When Ag2FeCrO4 (space group P2/m) is calculated with DFT (r2SCAN), the mean atomic volume is 12.1 Å³/atom.
When V$_{2}$Cr$_{3}$O$_{10}$ (space group No. 1) is calculated with r²SCAN+U, the mean atomic volume is 9.8 Å³/atom.
When CsCl-type MgCe is calculated with DFT (PBE), the mean atomic volume is 28.7 Å³/atom. Experiment gives it a volume of 29.61 Å³/atom (diffraction).
When 2H-NbLiSe$_{2}$ is calculated with DFT (r2SCAN), the mean atomic volume is 18.2 Å³/atom.
We ran DFT (r2SCAN) on Sn$_{5}$GdP$_{4}$ (space group No. 166) and found that its mean atomic volume is 24.4 Å³/atom.
When Mn$_{2}$Li$_{3}$GeP (space group No. 99) is calculated with DFT (r2SCAN), the mean atomic volume is 15.3 Å³/atom.
When Sr(OH)Cl·2H2O (space group Cm) is calculated with r²SCAN+rVV10, the mean atomic volume is 12.0 Å³/atom.
When Rh$_{2}$Sb (space group No. 62) is calculated with DFT (PBE), the mean atomic volume is 16.4 Å³/atom. Experiment gives it a volume of 15.89 Å³/atom (diffraction).
We ran DFT (PBE) on Pt$_{2}$CeB (space group No. 180) and found that its mean atomic volume is 17.3 Å³/atom. In the lab, it shows a volume of 17.15 Å³/atom (diffraction).
When InMgTm (space group No. 189) is calculated with DFT (PBE), the mean atomic volume is 24.9 Å³/atom.
When Sn$_{2}$Th (space group No. 63) is calculated with DFT (r2SCAN), the mean atomic volume is 28.6 Å³/atom. Measurements on Sn2Th (Cmcm) find a volume of 27.79 Å³/atom (diffraction).
We ran DFT (r2SCAN) on FeWP$_{2}$ (space group No. 194) and found that its mean atomic volume is 13.4 Å³/atom.
We ran DFT (PBE) on Al$_{3}$Na$_{4}$I$_{13}$ (space group No. 160) and found that its mean atomic volume is 77.8 Å³/atom.
We ran DFT (r2SCAN) on Al$_{2}$Co$_{2}$Si (space group No. 164) and found that its mean atomic volume is 12.7 Å³/atom.
When Lu$_{2}$NbO$_{6}$H (space group No. 1) is calculated with DFT (r2SCAN), the mean atomic volume is 12.1 Å³/atom.
When RbCuRu2O6 (space group Cmcm) is calculated with r²SCAN+rVV10, the mean atomic volume is 15.1 Å³/atom.